Calculated properties

When Ga2MgSr2As4 in No. 12 is calculated with HSE, the calculated lowest direct bandgap is 0.65 eV, the calculated band gap with SOC is 0.26 eV and the calculated spin-orbit-corrected direct band-gap energy is 0.65 eV. We ran HSE on DyTb2Rb3O6 in No. 12 (remark: 4f levels left out) and found that its calculated lowest direct bandgap is 5.14 eV. We ran r2SCAN+U on MnLi8O6 in No. 148 and found that its calculated lowest direct bandgap is 2.81 eV. We ran HSE on CrAlS3 in No. 36 and found that its calculated lowest direct bandgap is 2.44 eV. When parawollastonite (calcium metasilicate) in No. 14 is calculated with HSE, the calculated lowest direct bandgap is 6.73 eV and the calculated band gap with SOC is 6.71 eV. We ran HSE on TlTcS2O8 in No. 148 and found that its calculated lowest direct bandgap is 2.37 eV. We ran HSE on C16H17NO3S in No. 2 and found that its calculated lowest direct bandgap is 3.86 eV and its calculated band gap with SOC is 3.86 eV. When copper metavanadate (CuV2O6) in No. 15 is calculated with HSE, the calculated lowest direct bandgap is 3.71 eV. When bismuth indate (BiInO3) in No. 161 is calculated with GW (G0W0@r2SCAN), the calculated lowest direct bandgap is 4.74 eV, the renormalisation factor Z at the valence-band maximum is 0.76, the quasiparticle weight at the conduction band minimum is 0.81, the calculated band gap with SOC is 4.07 eV and the calculated spin-orbit-corrected direct band-gap energy is 4.30 eV. When TiCoRb2S4 in No. 70 is calculated with HSE, the calculated lowest direct bandgap is 2.83 eV. When CuYOS in No. 129 is calculated with HSE, the calculated lowest direct bandgap is 2.72 eV and the calculated band gap with SOC is 2.71 eV. We ran HSE on Ag2NiTi2Se6 in P-31m and found that its calculated lowest direct bandgap is 1.07 eV. When C24H26CuO4 in P-1 is calculated with HSE, the calculated lowest direct bandgap is 3.65 eV. Experiment gives BiNbO4 (P-1) a band gap of 3.36 eV (powder, diffuse reflectance). Experiment gives BiNbO4 (phase not stated) a band gap of 3.5 eV. We ran HSE on bismuth niobate (BiNbO4) in No. 15 and found that its calculated lowest direct bandgap is 3.38 eV, its calculated band gap with SOC is 3.30 eV and its calculated spin-orbit-corrected direct band-gap energy is 3.32 eV. When Pt2Se3S in No. 164 is calculated with HSE, the calculated lowest direct bandgap is 0.86 eV, the calculated band gap with SOC is 0.36 eV and the calculated spin-orbit-corrected direct band-gap energy is 0.88 eV. We ran r²SCAN on ScSrKSi2O7 in No. 14 and found that its calculated lowest direct bandgap is 5.66 eV.